Computed values

formula  space group  case  theory  result  experiment
HT-clinoenstatite magnesium metasilicate  -  -1% biaxial strain in the (010) plane  DFT-PBE  electron effective mass 0.41 m₀  -
α-sodium aluminum dioxide  R-3m, No. 166  -0.5% uniaxial strain along [1-100]  DFT-PBE  cell length c 16.09 Å; crystal density 3.498 g/cc; mean nearest-neighbour distance 2.051 Å; shortest bond length from Al to its first coordination sphere 1.947 Å; d_max from Al to its first coordination shell 1.957 Å; avg. transverse strain εT 0.098 %  NaAlO2 (α-NaFeO2 type, R-3m): a = 2.868, c = 15.88 Å (high-pressure form, synthesised at 110 kbar and 900 C), density 3.61 g/cm³ (high-pressure form, synthesised at 110 kbar and 900 C)
HfTaC2  R-3m, No. 166  +2.4% uniaxial strain along [1-100], other dimensions held  DFT-PBE  mean nearest-neighbour distance 2.273 Å; shortest bond length from Hf to its first coordination sphere 2.316 Å; d_max from Hf to its first coordination shell 2.341 Å  -
HfGe4SiN8  R3m, No. 160  -  PET-OMAD-S (machine-learned potential)  B0 240 GPa  -
In8Te2Se5S  -  free-standing 2D crystal, +1.5% uniaxial strain in its plane, at right angles to a shortest lattice vector  PBE+D3(BJ)  electron affinity (EA) 4.30 eV  -
1T-PtSe2  P-3m1  +2.4% uniaxial strain along [1-100]  DFT (LDA)  volume per atom 20.1 A^3/atom  unstrained PtSe2 (P-3m1): volume 20.18 Å³/atom (diffraction)
indium(II) sulfide  -  free-standing 2D crystal  hybrid DFT (HSE06)  electron affinity (EA) 4.00 eV  -
Cs2NaFeF6  Fm-3m  -3% biaxial strain in the (001) plane  DFT-PBEsol  maximum spin magnetic moment on a single atom 4.114 Bohr magnetons; E(ε) − E(0) 7.460 meV per atom; average in-plane normal stress (+ tensile, − compressive) -2.356 GPa  -
MgY2NiLi  Cmmm, No. 65  -  DFT-PBEsol  volume per atom 22.5 A^3/atom  -
AgCrHfS4  P2/m, No. 10  -  DFT-PBE  maximum spin magnetic moment on a single atom 3.118 Bohr magnetons  -
CSi5  P-6m2  +0.5% biaxial strain in the (0001) plane  SevenNet-0 (machine-learned potential)  volume per atom 16.5 A^3/atom  -
Rb2TeCl3Br3  R3m, No. 160  -  DFT-PBEsol  formation energy -1.28 eV atom⁻¹  -